Simulation summary

vdW-DF-C09 run on ditungsten trinitride (P63/mmc, No. 194), O-on-N substitution (ON) (3-fold site), 1 of 24 replaced finished: DOS within ~0.4 eV of EF = 0.378 states/eV per atom
HSE06 hybrid DFT run on LaIr2Al2 (P4/nmm), (100) surface, 10.7 Å film (remark: doubtful) finished: DOS within ~0.2 eV of EF = 0.475 states/eV per atom
r2SCAN+D4+SOC run on In3P2As (Pmn21, No. 31), (100)-oriented surface, 6.3-Å-thick slab finished: computed direct gap Eg,dir = 1.254 eV
HSE12s run on CaZn3Ge2 (C2/m), (100) surface, 7.2 Å film finished: computed E_gap = 0.00 eV
r2SCAN meta-GGA run on CaAgAsO4 (Cmcm), neutral As-on-Ag antisite, 28-atom cell finished: net μ_spin per cell = 2 Bohr magnetons, maximum local spin moment = 0.691 Bohr magnetons
r2SCAN meta-GGA run on BeZn4S5 (I-4m2, No. 119), (100)-oriented surface, 5.6-Å-thick slab (remark: doubtful: it includes the strain energy of another functional's geometry) finished: surface energy γ = 0.60 J m-2
HSE06 hybrid DFT run on Sc2PAsO8 (Cmmm, No. 65) finished: computed E_gap = 2.71 eV
r2SCAN meta-GGA run on PdAu5In2 (Pbam, No. 55) finished: unit-cell parameter a = 6.011 Å, length of lattice vector b = 11.63 Å, c-axis length = 4.111 Å
SCAN+rVV10 run on La2Pd5P2 (P4/mmm), neutral C interstitial, 36-atom cell finished: DOS within ~0.4 eV of EF = 0.324 states/eV per atom
HSE06+D3(BJ) run on Mo2ReS5Te (Cm, No. 8) finished: computed E_gap = 0.00 eV
HSE06 hybrid DFT run on Ba2BiNbO6 (R3, No. 146), neutral native Nb interstitial (Nb_{i}), supercell size: 30 atoms finished: computed widest band gap in the vicinity of the Fermi level = 1.933 eV, computed E_gap (HOMO-LUMO) = 0.000 eV [experimental value: Ba2BiNbO6 (double perovskite, R-3): band gap = 2.8 eV (film, 300 K, UV-vis-NIR absorption)]
r2SCAN meta-GGA run on ScVAu4 (P4/mmm, No. 123), (110)-oriented surface, 9.7-Å-thick slab finished: surface energy γ = 1.12 J m-2